First-principles data

With PET-OMat-S (machine-learned potential), we obtain for TaRhIrCo in Pmmm, no. 47 a bulk modulus of 267 GPa.

With PBE, we obtain for RuNiGe<sub>2</sub> in P2<sub>1</sub>, no. 4 (remark: doubtful) a density of states within about 0.2 eV of the Fermi level of 0.192 states/eV per atom.

With PET-MAD-S 1.6 (machine-learned potential), we obtain for rhombohedral YOF in R-3m (+2.4% biaxial strain in the (0001) plane) an energy relative to the unstrained cell of 10.28 meV/atom and a mean in-plane stress, positive in tension of 4.968 GPa.

Calculations on ordered W<sub>0.5</sub>Mo<sub>0.5</sub>Si<sub>2</sub> in P2, no. 3 (+0.5% biaxial strain parallel to (100)) with PBEsol yield a lattice constant a of 4.569 Å, a lattice constant b of 6.623 Å, a lattice constant c of 7.978 Å, a density of 8.091 g/cm³, a mean distance to the nearest neighbour of 2.565 Å and a shortest distance from W to its first shell of neighbours of 2.579 Å.

With LAK, we obtain for rock-salt ZrN in Fm-3m a density of states within about 0.2 eV of the Fermi level of 0.319 states/eV per atom and a mean Fermi velocity of 10.55 10⁵ m/s.

Calculations on Bi2TeSe in P3m1 (+1% biaxial strain in the (0001) plane) with HSE06@PBE (remark: doubtful: the step to a band edge, which was taken from another method's bands, may not hold here) yield a computed band gap of 0.4 eV.

With RPBE, we obtain for BaSr<sub>2</sub>P<sub>2</sub>O<sub>8</sub> in R-3m, no. 166 a hole mass (harmonic mean over directions) of 2.165 m_e.

Calculations on FeGa<sub>2</sub>Se<sub>4</sub> in P-42m, no. 111 with PBEsol (remark: not the ground state) yield a density of states within about 0.2 eV of the Fermi level of 0.316 states/eV per atom, a spin polarisation near the Fermi level of -98.96 % and a largest spin moment on one atom of 3.072 μB.

Calculations on Gd<sub>3</sub>Co<sub>11</sub>Si<sub>4</sub> in P6/mmm, no. 191 with PBE+U yield a lattice constant a of 5.149 Å and a lattice constant c of 10.92 Å.

With PBEsol, we obtain for ferroelectric cesium dihydrogen phosphate (-0.8% biaxial strain parallel to (001)) a volume of 14 Å³/atom. When unstrained CsH2PO4 (P21) is measured, the volume is 14.64 Å³/atom (diffraction).

With HSEsol, we obtain for HfVO<sub>4</sub> in P-4m2, no. 115 a computed band gap of 1.1 eV.

With MACE-MPA-0+D3(BJ) (machine-learned potential), we obtain for HfPtS2Se2 in P2/m a volume of 22 Å³/atom.